Calculations on Hf<sub>4</sub>Sn<sub>3</sub>B<sub>4</sub> (space group R3m, no. 160) with DFT (r2SCAN) yield a magnetic moment per atom of 0.00 μB per atom.
With DFT (r2SCAN), we obtain for SrAuAl (space group Pnma, no. 62) a ΔH<sub>f</sub> of -0.66 eV per atom.
With hybrid DFT (HSE06), we obtain for Cs2IrBr6 (space group Fm-3m) a computed direct band gap of 1.31 eV.
With DFT (r2SCAN), we obtain for wulfenite (PbMoO<sub>4</sub>) (space group I4<sub>1</sub>/a, no. 88) a magnetic moment per atom of 0.00 μB per atom.
Calculations on Cs3Bi (space group Fm-3m) with hybrid DFT (HSE06) yield a computed energy gap of 0.96 eV. Experimentally, it has a band gap of 0.55 eV (β).
Calculations on CuTh<sub>2</sub>Te<sub>6</sub> (space group Pm, no. 6) (ion: Cu, by: vacancy, directions: 1) with r2SCAN+rVV10 (on a learned potential's structures, which DFT didn't relax again where its forces were small, with any size correction from that potential's own relaxations) yield a copper vacancy migration energy of 0.51 eV.
Calculations on NaNbS<sub>3</sub> (space group R3c, no. 161) with DD-r2SCANH with spin-orbit coupling yield a computed energy gap of 1.51 eV.
Calculations on AlPO<sub>4</sub> (space group C222<sub>1</sub>, no. 20) with r2SCAN+rVV10 yield a volume of 13.7 Å^3/atom. Measurements on AlPO4 (P3221) find a volume of 12.88 Å³/atom (298 K, diffraction).
Calculations on Rb<sub>2</sub>PdSe<sub>2</sub> (space group Immm, no. 71) with derived from perturbation theory for the dielectric response (r2SCAN) yield a greatest of the three principal refractive indices of 2.91 and a mean Born effective charge Z* of palladium of 0.67 e.
With DFT (r2SCAN), we obtain for BaPbTeO<sub>6</sub> (space group P312, no. 149) a volume of 16.6 Å^3/atom.
Calculations on TlCuO (space group Cmcm, no. 63) with DFT (r2SCAN) yield a magnetic moment per atom of 0.00 μB per atom.
With HSE06, on the structure from r2SCAN+rVV10, we obtain for NaSn<sub>2</sub>Cl<sub>5</sub> (space group I4/mcm, no. 140) a high-frequency dielectric constant (HSE06) of 4.14.
Calculations on Nb<sub>2</sub>ZnC (space group P6<sub>3</sub>/mmc, no. 194) with DFT (PBEsol) yield a smallest principal value of the phonon-limited resistivity tensor at 300 K of 49.71 micro-ohm cm, a resistivity anisotropy ρ<sub>max</sub>/ρ<sub>min</sub> of 1.06, a phonon-limited electrical resistivity at 77 K from the Ziman formula of 7.76 micro-ohm cm, a temperature coefficient of resistivity (TCR) due to electron-phonon scattering at 300 K of 0.38 % per K, an electron momentum relaxation time at 300 K (Drude model) of 15.2 fs and a DFT-PBEsol intraband plasma frequency of 2.52 eV.
With hybrid DFT (HSE06), we obtain for chalcopyrite CdGeAs<sub>2</sub> a computed direct band gap of 0.52 eV. Experiment gives CdGeAs2 (I-42d) a band gap of 0.57 eV.
Calculations on Mg<sub>3</sub>Hg (space group I4/mmm, no. 139) with DFT (r2SCAN) yield a magnetic moment per atom of 0.00 μB per atom.
With r2SCAN+rVV10, averaged at 300 K, we obtain for Rb<sub>2</sub>AuSb (space group Cmcm, no. 63) a direction-averaged hole mass of 2.16 m0.
With r2SCAN+rVV10, we obtain for KCaI3 (space group Pnma) a DOS effective mass of electrons m<sub>de</sub> of 3.61 m0, a m*<sub>e</sub> along the lightest axis of 1.24 m0, a maximum directional electron effective mass of 2.30 m0, an energy separation to the next conduction band at the CBM of 0.01 eV, a hole DOS mass of 2.39 m0 and a smallest principal effective mass of holes of 1.42 m0.
Calculations on YOs<sub>2</sub>SiC (space group Cmcm, no. 63) with DFT (r2SCAN) yield a mass density of 11.17 g/cm^3, a decomposition energy (negative if stable) of -27 meV/atom, a cohesive energy (E<sub>coh</sub>) of 7.12 eV per atom and an electronic density of states at the Fermi level N(E<sub>F</sub>) of 0.41 per eV per atom.
With r2SCAN+rVV10, for the best-conducting or the mean polarisation, we obtain for SrSnSb2 (space group P4/mmm) a lowest plasmon excitation energy (polarization-averaged or polarized along the best-conducting direction) of 13.94 eV.
With r2SCAN, averaged at 300 K, we obtain for CdCrS2 (space group I212121) a direction-averaged hole mass of 0.86 m0.
With DFT (r2SCAN), we obtain for YMg<sub>3</sub>Al<sub>5</sub>Si<sub>3</sub>N<sub>12</sub> (space group P1, no. 1) a magnetic moment per atom of 0.00 μB per atom.
Calculations on Li<sub>3</sub>LaMoN<sub>4</sub> (space group I222, no. 23) with DFT (r2SCAN) yield a mass density of 4.75 g/cm^3 and a cohesive energy (E<sub>coh</sub>) of 4.63 eV per atom.
Calculations on γ-CuI with hybrid DFT (HSE06) yield a computed direct band gap of 2.72 eV. Experiment gives it a band gap of 3.1 eV (approximate value).
Calculations on Th<sub>2</sub>Sn<sub>2</sub>N<sub>2</sub>S<sub>3</sub> (space group R-3m, no. 166) with hybrid DFT (HSE06) yield a volume of 21.6 Å^3/atom.